First-principles data

According to r2SCAN+SOC, Sr$_3$Ca$_3$Pt$_3$Ag$_2$Au (space group C2, monoclinic) (+2.4% biaxial strain in the (100) plane) has a DOS near E$_F$ (about ±0.4 eV) of 0.403 states/eV per atom, a strain-induced change in total energy of 8.672 meV/atom and an average in-plane stress (σ$_{xx}$ + σ$_{yy}$)/2 (tensile > 0) of 2.093 GPa.
According to r2SCAN meta-GGA, Cd$_3$HgZn$_2$Te$_6$ (space group P3m1, trigonal) (at 1.5 GPa) has a volume of 32.0 Å³/atom.
At the HSE06 hybrid DFT level, CdCN$_2$ (space group I$\bar{4}$2d, tetragonal) shows a theoretical VBM–CBM gap of 3.83 eV.
According to PET-OMAD-S (machine-learned potential), Mo2RhPt (space group Pmmm) has a VRH shear modulus G of 152.3 GPa, an E$_{Hill}$ of 385.4 GPa, a Voigt-Reuss-Hill Poisson ratio ν$_{VRH}$ of 0.265, a v$_L$ (polycrystal) of 5.840 km s⁻¹, a polycrystalline shear wave velocity of 3.301 km s⁻¹ and a Debye temperature derived from elastic moduli of 447.7 K.
According to PET-OMat-S (machine-learned potential), Zr2P2TeSe (space group Imm2) has a volume of 20.6 Å³/atom.
According to GGA-PBEsol, TiRuIrGa (space group F-43m) (remark: without LO-TO splitting) has an ω$_{max}$(Γ) of 248 cm-1.
At the AM05 level, LaZn (space group Imma, orthorhombic) shows a DOS near E$_F$ (about ±0.2 eV) of 0.831 states/eV per atom and a mean Fermi speed of 3.964 10⁵ m/s.
According to DFT-LDA, Ti$_3$RePt$_2$ (space group P4/mmm, tetragonal) has a DOS near E$_F$ (about ±0.2 eV) of 0.955 states/eV per atom.
At the HSEsol level, CuCNTe (space group R3m) shows a theoretical VBM–CBM gap of 2.39 eV.
According to r2SCAN meta-GGA, CsRbLi$_2$S$_2$ (space group P4mm, tetragonal) has a volume of 25.0 Å³/atom.
According to MACE-MPA-0 (machine-learned potential), NaAlO$_2$ (space group I$\bar{4}$2d, tetragonal) has a formation enthalpy of -2.71 eV/atom. When NaAlO2 (Pna21) is measured, the formation enthalpy is -1137.3 kJ/mol (298 K).
According to SCAN+rVV10, CsKAg$_2$O$_4$ (space group C2, monoclinic) has a volume of 22.1 Å³/atom.
At the r2SCAN meta-GGA level, ScRhPtZn (space group F-43m) shows a formation enthalpy of -0.95 eV/atom.
At the MACE-MPA-0 (machine-learned potential) level, Mo$_2$CrMn$_3$ (space group R$\bar{3}$m, rhombohedral) (-0.5% biaxial strain in the (0001) plane) (remark: without LO-TO splitting) shows an ω$_{max}$(Γ) of 257 cm-1.
According to MACE-MPA-0 (machine-learned potential), InB3As4 (space group Cm) has a volume of 17.0 Å³/atom.
According to GGA-PBEsol, In7As2Sb5 (space group R3m) has a bulk modulus of 45 GPa.
At the SevenNet-0 (machine-learned potential) level, PdCuNiSn$_2$ (space group P3m1, trigonal) shows a lowest optical-branch frequency at the BZ center (negative for an imaginary mode) of 51.43 cm-1.
According to CHGNet 0.3.0 (machine-learned potential), LaMn2Si2 (space group I4/mmm) has a volume of 17.0 Å³/atom. As measured, it has a volume of 17.96 Å³/atom (diffraction).
According to r2SCAN+rVV10, CoNi$_7$ (space group Cmmm, orthorhombic) has a volume of 10.5 Å³/atom.
At the GGA-PBEsol level, Mg$_6$ZrS$_8$ (space group Fm$\bar{3}$m, cubic) shows an elastic modulus C$_{44}$ of 44.18 GPa, a Voigt-Reuss-Hill Poisson ratio ν$_{VRH}$ of 0.229, a v$_L$ (polycrystal) of 6.552 km s⁻¹, a polycrystalline shear wave velocity of 3.885 km s⁻¹ and a Debye temperature derived from elastic moduli of 483.8 K.
According to HSE06 hybrid DFT, Ga$_4$SiGeTe$_2$ (space group I$\bar{4}$, tetragonal) has a theoretical VBM–CBM gap of 1.31 eV.
According to HSE06 hybrid DFT, ZnGaAsS (space group R3m, rhombohedral) has a theoretical lowest direct bandgap of 1.894 eV.
According to SevenNet-0 (machine-learned potential), Ta$_2$V$_3$Mo (space group R$\bar{3}$m, rhombohedral) has a lowest optical-branch frequency at the BZ center (negative for an imaginary mode) of 70.83 cm-1.
At the DFT-LDA level, Na$_2$N$_2$Cl (space group C2/m, monoclinic) shows a volume of 15.5 Å³/atom.